- hcp Sn: DFT (r2SCAN) (remark: doubtful) mean Fermi velocity 12.38 10⁵ m/s
- rock-salt TiN in Fm-3m, -1% equibiaxial strain in (110): DFT (PBE) volume 9.5 Å³ per atom; vs experimental value: unstrained TiN (Fm-3m): volume = 9.49 Å³/atom (diffraction)
- Mg2SO in P4/mmm, +0.5% equibiaxial strain in (001): HSE06@PBE calculated band gap 4.59 eV
- ordered Sc0.5Ga0.5N in P4/mmm: DFT (LDA) bulk modulus 222 GPa
- AlNi in R-3m, +3% equibiaxial strain in (0001): DFT (r2SCAN) volume 12.7 Å³ per atom; vs experimental value: unstrained AlNi (Pm-3m): volume = 11.96 Å³/atom (diffraction)
- Na2PdAgF6 in Fm-3m: PET-MAD-S 1.6 (machine-learned potential) formation energy -1.93 eV per atom
- MgAl3 in Cmmm: DFT (r2SCAN) density of states within about 0.2 eV of the Fermi level 0.351 states/eV per atom
- K3Na3Cu6As4 in Cm, -0.75% biaxial strain in the (001) plane: PET-OMat-S (machine-learned potential) volume 22.7 Å³ per atom
- ordered MgGe0.5Si0.5O3 in R3, -2.4% equibiaxial strain in (0001): HSE06@PBE calculated smallest direct gap 7.065 eV
- LaIn2Sn in P4/mmm, +1% equibiaxial strain in (110): MACE-MPA-0 (machine-learned potential) volume 27.9 Å³ per atom
- Nb4C3Hf in P63/mmc, -3% equibiaxial strain in (0001): DFT (PBEsol) density of states within about 0.4 eV of the Fermi level 0.517 states/eV per atom, energy relative to the unstrained cell 40.87 meV/atom, mean in-plane stress, positive in tension -16.51 GPa
- Nb2CuAl in Pmmm: DFT (PBEsol) formation energy -0.12 eV per atom
- Ta3SnS6 in P63/mcm: MACE-MPA-0 (machine-learned potential) volume 21.6 Å³ per atom
- ordered Sn0.2Ge0.8Se0.2Te0.8 in R3m: rev-vdW-DF2 calculated smallest direct gap 0.593 eV
- NaCa2Nb3O10 in P4/mmm: DFT (r2SCAN) formation energy -2.94 eV per atom
- Li4Rh2ZnPb in R3m: MACE-MPA-0 (machine-learned potential) bulk modulus 66 GPa